DFT results

Ruddlesden–Popper Sr<sub>3</sub>V<sub>2</sub>O<sub>7</sub>, +2.4% uniaxial strain along [100]
functional: DFT (PBEsol)
remark: doubtful
V/N: 12.2 Å³ per atom

InAl<sub>5</sub>As<sub>3</sub>P<sub>3</sub> [P3m1], -0.75% uniaxial strain along [11-20]
functional: HSE06 hybrid DFT
V/N: 22.4 Å³ per atom

Ni<sub>2</sub>AgAl<sub>3</sub> [P3m1]
functional: EAM (force field)
remark: doubtful: it relaxed to a cell whose proportions differ from the given one's by over 8%
V/N: 15.0 Å³ per atom

La<sub>4</sub>PtSe<sub>3</sub> [Cmmm], +1% uniaxial strain along [010]
functional: PET-OMAD-S (machine-learned potential)
V/N: 27.6 Å³ per atom

Ca<sub>5</sub>Bi<sub>2</sub>O<sub>2</sub> [P4/mmm]
functional: r2SCAN meta-GGA
V/N: 24.2 Å³ per atom

VMnFeSn [F-43m]
functional: DFT (PBEsol)
V/N: 12.9 Å³ per atom

Nb<sub>2</sub>Ti<sub>2</sub>BiSb [I4mm]
functional: DFT-LDA
V/N: 19.9 Å³ per atom

Hf<sub>2</sub>CBi [P6<sub>3</sub>/mmc]
functional: optPBE-vdW
V/N: 18.5 Å³ per atom

rock-salt ScP [Fm-3m]
functional: MACE-MPA-0 (machine-learned potential)
V/N: 18.7 Å³ per atom
experimental value: volume = 18.74 Å³/atom (diffraction)

PtCoNi<sub>6</sub> [Pmm2]
functional: DFT (PBEsol)
V/N: 11.1 Å³ per atom

alpha-PbO2-type MgH<sub>2</sub>
functional: MACE-MPA-0 (machine-learned potential)
V/N: 10.1 Å³ per atom
experimental value: MgH2 (P42/mnm): volume = 10.27 Å³/atom (diffraction)

Ba2AgSbO6 [I4/m], -2.4% uniaxial strain along [001]
functional: HSE06 hybrid DFT
V/N: 14.3 Å³ per atom

NiRu<sub>7</sub> [P-6m2], -1% biaxial strain in the (10-10) plane
functional: DFT (PBEsol)
V/N: 12.9 Å³ per atom

Al2InAs3 [Cmc21], -0.75% uniaxial strain along [001]
functional: HSE06 hybrid DFT
V/N: 24.5 Å³ per atom

Ta8Sn [I4/mmm]
functional: PET-OMat-S (machine-learned potential)
V/N: 18.7 Å³ per atom

VIrRhCo [Pmmm], at 4 GPa
functional: AM05
V/N: 12.3 Å³ per atom

Zr<sub>2</sub>Sn<sub>3</sub>Se<sub>10</sub> [C2/m], -0.8% uniaxial strain along [010]
functional: rev-vdW-DF2
V/N: 26.0 Å³ per atom

Rh<sub>2</sub>CoAl<sub>3</sub> [P4/mmm]
functional: r2SCAN meta-GGA
V/N: 12.6 Å³ per atom

BeGePSb [Cc]
functional: PET-MAD-S 1.6 (machine-learned potential)
V/N: 21.1 Å³ per atom

6R-TaS2 [R3m], -1.5% biaxial strain in the (0001) plane
functional: r2SCAN+D3(BJ)
V/N: 18.7 Å³ per atom
experimental value: unstrained TaS2 (Fmm2): volume = 35.06 Å³/atom (diffraction)

UIr [P2<sub>1</sub>/c], +4.5% uniaxial strain along [010]
functional: CHGNet 0.3.0 (machine-learned potential)
V/N: 20.6 Å³ per atom
experimental value: unstrained UIr (P21): volume = 20.57 Å³/atom (diffraction)

chalcopyrite-type ZnSnP<sub>2</sub>, -2% biaxial strain in the (001) plane
functional: DFT (PBEsol)
V/N: 21.8 Å³ per atom

InB<sub>3</sub>P<sub>4</sub> [Cm]
functional: r2SCAN meta-GGA
V/N: 18.7 Å³ per atom

Yb<sub>2</sub>O<sub>2</sub>S [P-3m1]
functional: DFT (PBEsol)
V/N: 15.0 Å³ per atom

Tm2PdPtP2 [P-4m2]
functional: r2SCAN meta-GGA
V/N: 20.0 Å³ per atom

B2 TiNi [Pm-3m]
functional: r2SCAN+rVV10
V/N: 13.2 Å³ per atom
experimental value: TiNi (P21/m): volume = 13.69 Å³/atom (diffraction)

MgSc<sub>2</sub>Fe [P4/mmm], -1% biaxial strain in the (001) plane
functional: DFT-LDA
V/N: 18.3 Å³ per atom

Ni<sub>2</sub>AuZn [I4/mmm], -2.25% biaxial strain in the (001) plane
functional: PET-OMat-S (machine-learned potential)
V/N: 13.1 Å³ per atom

tetragonal MgLi<sub>2</sub>SiTe<sub>4</sub> [I-4]
functional: BEEF-vdW
V/N: 31.5 Å³ per atom

NbWRu2Ni4Si10 [C2]
functional: r2SCAN meta-GGA
V/N: 14.3 Å³ per atom

rhombohedral Se [R-3], at 4.5 GPa
functional: r2SCAN+D3(BJ)
V/N: 22.8 Å³ per atom
experimental value: Se (R-3) at ambient pressure: volume = 27.51 Å³/atom (diffraction)

GaAl<sub>3</sub>N<sub>2</sub>As<sub>2</sub> [Cm], -0.5% biaxial strain in the (010) plane
functional: PET-MAD-S 1.6 (machine-learned potential)
V/N: 15.7 Å³ per atom